First-principles data

Calculations on a slab model of the (001) surface of TiSi2 (approximately 9 Å thick) with GGA-PBE yield a work function of 3.69 eV. With r²SCAN, we obtain for a (001) slab of rock salt TiN (6.3 Å thick) a work function of 2.79 eV. Experimentally, TiN (Fm-3m) has a work function of 3.74 eV (approximate value). With GGA-PBEsol, we obtain for the (100) surface of CuSe2 (space group Pnnm) (12.4 Å film) a work function of 5.01 eV. With RPBE, we obtain for a (100) slab of ordered W0.5Mo1.5N (space group Imm2, #44) (6.3 Å thick) a work function of 3.49 eV. Calculations on a neutral Ga vacancy in a sheet of NiGa2S4 (28 atoms/cell) with r²SCAN (remark: doubtful) yield a work function of 6.58 eV. Calculations on a freestanding sheet of GeBi2Se4 (space group R3m, #160) (thickness 1 layer) with LDA (remark: doubtful) yield a work function of 5.01 eV. With GGA-PBE, we obtain for a (110) slab of La2AuZn (space group P4/mmm, #123) (10.7 Å thick) a work function of 2.94 eV. With vdW-DF, we obtain for a slab model of the (0001) surface of Ni2In3 (approximately 10 Å thick) a work function of 4.02 eV. Calculations on a (100) slab of NbWSi4 (space group Cmmm, #65) (4.6 Å thick) with GGA-PBEsol yield a work function of 4.36 eV. With r2SCAN+rVV10, we obtain for the (0001) surface of Fe2O3 (space group R-3c) (6.6 Å film) (remark: doubtful) a work function of 4.13 eV. In experiments on Fe2O3 (α, R-3c), the work function is 4.5 eV (single crystal, (0001) face, ion-bombarded surface). Calculations on a (001) slab of AlCu (space group Pmmn, #59) (20.7 Å thick) with GGA-PBE yield a work function of 4.13 eV. With r²SCAN, we obtain for a (010) slab of ordered W0.5Mo0.5Ge0.5Si1.5 (space group Amm2, #38) (6.9 Å thick) a work function of 4.28 eV. With vdW-DF, we obtain for the (110) surface of B2 TiCo (space group Pm-3m) (10.5 Å film) a work function of 3.66 eV. With LDA, we obtain for a slab model of the (100) surface of Ta3B2 (thickness ≈ 9 Å, V substituted for the outermost Ta) a work function of 4.18 eV. With PBEsol+D3, we obtain for a freestanding sheet of Cd2PCl (space group P3m1, #156) (2 monolayers) (remark: doubtful) a work function of 4.25 eV. Calculations on a (11-20) slab of hcp Ir (space group P6_3/mmc, #194) (5.5 Å thick) with GGA-PBE yield a work function of 4.94 eV. In the lab, Ir (fcc, Fm-3m) shows a work function of 5.27 eV (298 K). Calculations on the (001) surface of rock-salt TiC (space group Fm-3m) (8.6 Å film) with GGA-PBEsol yield a work function of 4.53 eV. As measured, it has a work function of 3.8 eV ((001) face, experiment quoted from Oshima et al.). With PBE+D3(BJ), we obtain for a (0001) slab of Te-I (9.9 Å thick) a work function of 4.38 eV. In the lab, Te (P3121) shows a work function of 4.73 eV (approximate, photoelectric threshold). With BLYP, we obtain for neutral Sb on the Te site (site 3 of 6) in a sheet of BiSb3Te6 (20 atoms/cell) a work function of 4.64 eV. Calculations on a slab model of the (010) surface of PtNiSi2 (around 12 Å in thickness, indices relative to the ordered structure's axes, outermost Pt exchanged for Pd) with GGA-PBE yield a work function of 4.34 eV. Calculations on a slab model of the (010) surface of NiSi (thickness ≈ 10 Å, Pt substituted for the outermost Ni) with GGA-PBE yield a work function of 4.97 eV. Calculations on a (100) slab of Zr2Au (space group I4/mmm, #139) (6.6 Å thick) with r2SCAN+rVV10 yield a work function of 3.59 eV. Calculations on a (001) slab of CoNiSi2 (space group P2_1, #4) (8.9 Å thick) with GGA-PBE yield a work function of 4.68 eV. Calculations on a slab model of the (0001) surface of Mn3Ir (approximately 8 Å thick) with PW91 yield a work function of 4.74 eV. Calculations on a (110) slab of CoNiSi4 (space group I4_1/amd, #141) (5.7 Å thick) with GGA-PBEsol yield a work function of 4.95 eV. With GGA-PBEsol, we obtain for a (110) slab of Mo (space group Im-3m, #229) (4.5 Å thick) a work function of 4.49 eV. In experiments on the (110) surface of Mo (Im-3m), the work function is 4.95 eV ((110) face). With GGA-PBEsol, we obtain for a freestanding sheet of ordered Hf0.5Zr0.5Te1.25Se0.75 a work function of 4.97 eV. Calculations on a slab model of the (010) surface of Ba2AlSb (around 10 Å in thickness, indices relative to the ordered structure's axes, outermost Sb exchanged for As) with GGA-PBEsol yield a work function of 2.73 eV. Calculations on a freestanding sheet of FeOCl (space group Pmmn, #59) (3 monolayers) with optB88-vdW (remark: not the ground state) yield a work function of 6.56 eV. With GGA-PBE, we obtain for a (11-20) film of SbAs (about 10 Å thick, with Bi for the outermost Sb) a work function of 4.23 eV. With LDA, we obtain for a (100) slab of orthorhombic PtSi (5.6 Å thick) a work function of 5.31 eV. In the lab, PtSi (Pnma) shows a work function of 4.97 eV. With GGA-PBEsol, we obtain for a (11-20) slab of HfZrCN (space group R3m, #160) (8.1 Å thick) a work function of 3.23 eV.